Calculated properties

At the HSE06 level, Ir₄MgZnTi₂ (I4/mmm, No. 139) shows a calculated bandgap of 0.00 eV.
According to LDA, HfVSn₂S₈ (P3m1, No. 156) (no spin) has a near-Fermi-level density of states (DOS, window half-width ≈ 0.4 eV) of 0.391 states/eV per atom.
According to r2SCAN, MnAl₁₂ (Im-3, No. 204) (+1.5% uniaxial strain along [111]) has a calculated bandgap of 0.00 eV.
According to PBEsol+DMFT, Nb₂CrFe₃ (P6₃/mmc, No. 194) has a maximum long-time d-shell magnetic moment in the paramagnetic phase of 0.487 μB, a largest instantaneous d-shell moment m_inst of 2.018 μB and a quasiparticle mass enhancement of 1.473.
At the MACE-MPA-0 (machine-learned potential) level, Fe5Mn3 (I4/mmm) shows an enthalpy of formation of 0.06 eV per atom.
At the AM05 level, ScZrP₂ (P4/mmm, No. 123) shows a near-Fermi-level density of states (DOS, window half-width ≈ 0.2 eV) of 0.350 states/eV per atom and an average band velocity magnitude at E_F of 6.891 10⁵ m/s.
According to mBEEF, Sn₂Re₂S₃Te₅ (P3m1, No. 156) (remark: doubtful: it includes the strain energy of another functional's geometry) has an enthalpy of formation of 0.16 eV per atom.
At the WC level, YRu (P6₃/mmc, No. 194) shows a near-Fermi-level density of states (DOS, window half-width ≈ 0.2 eV) of 0.414 states/eV per atom, an average band velocity magnitude at E_F of 6.740 10⁵ m/s and a total energy with respect to the CsCl structure type of 47.09 meV atom⁻¹.
At the optB86b-vdW level, B₇N₃P₃As (Imm2, No. 44) (at 12 GPa) shows a calculated E_g (direct) of 0.217 eV.
At the mBEEF level, Cu2MnHfS4 (Fmm2) (remark: doubtful) shows a directionally averaged hole effective mass (harmonic mean) of 1.615 m0.
At the HSE06 level, InBiTe₂ (C2/c, No. 15) shows a near-Fermi-level density of states (DOS, window half-width ≈ 0.2 eV) of 0.254 states/eV per atom.
At the vdW-DF2 level, FeV₂TeSe₅ (Cm, No. 8) shows a near-Fermi-level density of states (DOS, window half-width ≈ 0.2 eV) of 0.484 states/eV per atom, a near-E_F spin polarization of -37.24 % and a largest local magnetic moment (spin contribution) of 2.218 μB.
In the lab, Sr2In2O5 (Ima2) shows a volume of 15.46 Å³/atom (diffraction). According to HSE06, brownmillerite Sr₂In₂O₅ has a mean atomic volume of 15.6 A^3/atom.
According to PBEsol, U3Os2NiAl3 (P-62m) has a mean atomic volume of 17.5 A^3/atom.
According to PBEsol, 1:2 ordered perovskite Ba₃MgTa₂O₉ (at 3 GPa) has a calculated E_g (direct) of 3.503 eV.
At the HSE12s level, Sc8ZrN6 (R-3) shows a near-Fermi-level density of states (DOS, window half-width ≈ 0.4 eV) of 0.289 states/eV per atom.
At the rMS-RPBEl level, CaInAlF₆ (P312, No. 149) shows a calculated bandgap of 4.80 eV.
At the r2SCAN level, Au₈In (I4/mmm, No. 139) (-1.5% uniaxial strain along [110]) shows a ⟨ε_⊥⟩ of 0.733 %.
According to PBEsol, Sc2CoAl4Ge2 (I4/mmm) (-3.6% biaxial strain in the (100) plane, other dimensions held) has a near-Fermi-level density of states (DOS, window half-width ≈ 0.2 eV) of 0.268 states/eV per atom, an energy difference ΔE with respect to the unstrained lattice of 38.90 meV atom⁻¹ and a direction-averaged in-plane stress σ_ip (positive for tension) of -11.43 GPa.
At the r2SCAN level, Co6BGa2 (P-62m) (remark: doubtful) shows a mean atomic volume of 10.9 A^3/atom.
According to r2SCAN, Ru₃Al₂Si (Cmmm, No. 65) has a distance from Si to its farthest first-shell neighbor of 2.561 Å.
At the PBEsol level, Co4Pd5 (I4/mmm) shows a near-Fermi-level density of states (DOS, window half-width ≈ 0.2 eV) of 0.871 states/eV per atom, a near-E_F spin polarization of -53.43 % and a largest local magnetic moment (spin contribution) of 1.877 μB.
According to PBEsol, Ta₂NbIr₃Ga₃ (Ama2, No. 40) has an enthalpy of formation of -0.58 eV per atom.
At the PET-OMat-S (machine-learned potential) level, VRuGa (P6₃/mmc, No. 194) shows a wavenumber of the lowest-lying optical phonon at the Brillouin zone centre (negative if imaginary) of -107.4 cm^-1.